Q: What does PBE0 give for delafossite cuprous chromite (remark: not the ground state)?
A: The computed band gap is 3.7 eV.
In the lab, it shows a band gap of 3.2 eV.

Task: estimate the HSE06@PBE result for trigonal AlGa3N4 [P3m1].
Answer: computed band gap 3.7 eV
In experiments on Al0.25Ga0.75N (alloy), the optical gap is 4.2 eV (film, nanostructure, 10 K, approximate absorption edge, waveguide layer in GaN quantum dot heterostructure, photoluminescence excitation).

Q: What does HSE06@PBE give for trigonal SnHf2O6 [P-3m1]?
A: The computed band gap is 4.2 eV.

Q: What does GW (G0W0@PBE) give for tetragonal zirconium titanate [I-4m2] ((001) biaxial strain, ε_∥ = +2%, ε_⊥ = 0)?
A: The computed band gap is 3.6 eV.
As measured, unstrained ZrTiO4 (alloy, Pbcn) has a band gap of 3.65 eV (diffuse reflectance at room temperature).

Task: estimate the r2SCAN+rVV10 result for Hf3ZrS8 [P-3m1].
Answer: computed band gap 1.2 eV

Q: What does RPBE give for rhombohedral MnSbO3 [R3m] ((0001) in-plane biaxial strain of -3%)?
A: The computed band gap is 0.0 eV.

Q: What does DFT (PBEsol) give for trigonal AlYN2 [P3m1] ((0001) in-plane biaxial strain of -2.4%)?
A: The computed band gap is 2.0 eV.

Q: What does PBE+U give for monoclinic VNb2TaO10 [Pm] (pressurized to 4.5 GPa)?
A: The computed band gap is 1.1 eV.

Task: estimate the DFT (r2SCAN) result for rutile niobium dioxide [P4_2/mnm] (pressurized to 6 GPa).
Answer: computed band gap 0.0 eV
As measured, NbO2 (I41/a) at ambient pressure has a band gap of 0.88 eV.

Task: estimate the DFT (r2SCAN) result for rhombohedral Al2Sc3N5 [R-3m] ((0001) biaxial strain, ε_∥ = -4.5%, ε_⊥ = 0).
Answer: computed band gap 0.4 eV

Q: What does TPSS give for cubic WBa3S6 [Fm-3m] (pressurized to 4.5 GPa) (remark: doubtful: the gap is so narrow that the bands may be crossed or inverted)?
A: The computed band gap is 0.0 eV.

Task: estimate the DFT (PBE) result for zinc-blende AlAs [F-43m] (at 4 GPa).
Answer: computed band gap 1.4 eV
Experimentally, AlAs (F-43m) at ambient pressure has a band gap of 2.16 eV (298 K).